{"formula": "Sc5Ga3N8", "sg": "Pmmm", "case": "on the lattice of Sc5In3N8", "xc": "r²SCAN0", "calculated electronic band gap [eV]": 2.86}
{"formula": "ordered VMo0.25W0.75", "sg": "Fmmm", "xc": "DFT-HSE06", "calculated electronic band gap [eV]": 0.00}
{"formula": "HfZrTi2S8", "sg": "P3m1", "xc": "HISS", "calculated electronic band gap [eV]": 1.39}
{"formula": "SrCaMgTeO6", "sg": "Cm", "xc": "HLE16", "calculated electronic band gap [eV]": 3.08}
{"formula": "B2 MnRh", "case": "+1.6% isotropic strain within the (110) plane", "xc": "PBEsol+DMFT", "calculated electronic band gap [eV]": 0.00}
{"formula": "BeSe2", "sg": "Pa-3", "xc": "r²SCAN+D3(BJ)-ATM", "calculated electronic band gap [eV]": 1.07}
{"formula": "ZrSnS4", "sg": "P-3m1", "case": "1 + 1 superlattice", "xc": "DD-RSH-CAM", "calculated electronic band gap [eV]": 1.85}
{"formula": "CsRbLi2Se2", "sg": "P4mm", "xc": "GW (G₀W₀@HSE06)", "calculated electronic band gap [eV]": 4.17}
{"formula": "CdTlPSe", "sg": "R3m", "xc": "mBJ", "calculated electronic band gap [eV]": 0.33}
{"formula": "c-BP", "case": "shear strain of +1.5% between the [110] and [001] directions", "xc": "r²SCANh", "calculated electronic band gap [eV]": 1.88, "experiment": "unstrained BP (zinc blende, F-43m): band gap 2.0 eV"}
{"formula": "Sc2InSe", "sg": "R-3m", "xc": "DFT (LDA)", "calculated electronic band gap [eV]": 0.00}
{"formula": "Cd2Zn3Se3Te2", "sg": "R3m", "case": "(11-20) in-plane biaxial strain of +1%, no out-of-plane cell relaxation", "xc": "DFT-HSE06", "calculated electronic band gap [eV]": 0.85}
{"formula": "orthorhombic BaSi2", "case": "uniaxial strain ε = +1% along [001]", "xc": "DFT-HSE06", "calculated electronic band gap [eV]": 1.37, "experiment": "unstrained BaSi2 (Pnma): band gap 1.24 eV (diffuse reflectance)"}
{"formula": "AgGaTeS", "sg": "I212121", "xc": "DFT-PBEsol", "calculated electronic band gap [eV]": 0.51}
{"formula": "NaBeAs", "sg": "P-6m2", "case": "lattice parameters set to NaBeP values", "xc": "ωB97X", "calculated electronic band gap [eV]": 5.29}
{"formula": "Ga5AlAs4Sb2", "sg": "Pmm2", "xc": "SCAN0", "calculated electronic band gap [eV]": 1.53}
{"formula": "MgCd4S2Se3", "sg": "R3m", "xc": "DFT-r2SCAN", "calculated electronic band gap [eV]": 1.34}
{"formula": "Au2In2CuSb", "sg": "R3m", "xc": "DFT-HSE06", "calculated electronic band gap [eV]": 0.00}
{"formula": "SrSi2", "sg": "P63/mmc", "xc": "TPSS", "calculated electronic band gap [eV]": 0.00, "experiment": "SrSi2 (SrSi2 type, P4332): band gap 0.04 eV (thermal gap from carrier density at 180-300 K, Hall carrier density)"}
{"formula": "rutile VO2", "case": "+1.5% isotropic strain within the (110) plane", "xc": "rev-vdW-DF2", "calculated electronic band gap [eV]": 0.00, "experiment": "unstrained VO2 (phase not stated): band gap 0.61 eV (semiconducting phase, from analysis of transport data, electrical measurements)"}
{"formula": "Ba4BiAsO8", "sg": "Cmmm", "case": "lattice parameters set to Ba4BiSbO8 values", "xc": "DFT-r2SCAN", "calculated electronic band gap [eV]": 1.85}
{"formula": "MgTiO3", "sg": "Cmcm", "xc": "DFT-HSE06", "calculated electronic band gap [eV]": 3.61, "experiment": "MgTiO3 (R-3): band gap 3.7 eV (298 K)"}
{"formula": "MnP-type PtGe", "case": "-1.5% isotropic strain within the (001) plane", "xc": "HSE12s", "calculated electronic band gap [eV]": 0.00, "experiment": "unstrained PtGe (Pnma): band gap 0 eV (a metal, no gap)"}
{"formula": "Hf3MoIr2", "sg": "Cmmm", "xc": "DFT-HSE06", "calculated electronic band gap [eV]": 0.00}